DFT results

| Crystal | Space group | Theory | Average volume per atom [Å^3/atom] | experiment |
|---|---|---|---|---|
| RhIrTaO6 | P42nm | r²SCAN | 11.0 | - |
| Sr3Cu2Cd2As4 | P-3m1, no. 164 | r²SCAN | 23.8 | - |
| Y2GaTe | Cmcm, no. 63 | r2SCAN+rVV10 | 26.2 | - |
| ScZr3O | Pm-3m, no. 221 | r²SCAN | 18.8 | - |
| Na4Sc3AlS8 | R-3m | r²SCAN | 19.6 | - |
| RhPd4Au | C2/m, no. 12 | r²SCAN | 15.2 | - |
| Ba2Pt3AgBi4 | P-4m2, no. 115 | r2SCAN+rVV10 | 26.5 | - |
| SrPtZnGa2 | I-4m2 | r²SCAN | 20.0 | - |
| K2HgReCl8 | P2/m, no. 10 | r2SCAN+rVV10 | 29.2 | - |
| Na2MnP5O15 | P21/m, no. 11 | r2SCAN+U | 13.0 | volume = 12.99 Å³/atom (diffraction) |
| AuGaTe2 | Ibam, no. 72 | r2SCAN+rVV10 | 28.6 | - |
| Rb2ThPaTe4 | P2/m | r2SCAN+rVV10 | 37.4 | - |
| Sc4GaSiN2 | P-6m2, no. 187 | r²SCAN | 15.4 | - |
| Sr2Ag5Al5 | Amm2, no. 38 | r²SCAN | 21.2 | - |
| Ca4Ti3SnSi4O20 | P-1, no. 2 | r²SCAN | 11.7 | - |
| RbAgPuSeS2 | P21/m | r2SCAN+rVV10 | 27.3 | - |
| Li3SnSiO4(BO3) | P21/m, no. 11 | r²SCAN | 10.7 | - |
| AgAu9Sn2 | P-1 | r²SCAN | 20.5 | - |
| C5H4N2O2 | Pnma | r2SCAN+rVV10 | 9.6 | volume = 10.10 Å³/atom (150 K, diffraction) |
| C4H6CoN14 | P-1 | r2SCAN+rVV10 | 9.9 | volume = 10.45 Å³/atom (293 K, diffraction) |
| Bi5Os2O12 | C2/m, no. 12 | r²SCAN | 14.7 | - |
| Ni2ZnAs | P21/c, no. 14 | r²SCAN | 13.2 | - |
| Cs2BaSrF6 | P21/c, no. 14 | r²SCAN | 23.0 | - |
| C6H8O4 | P1, no. 1 | r2SCAN+rVV10 | 8.5 | volume = 9.21 Å³/atom (293 K, diffraction) |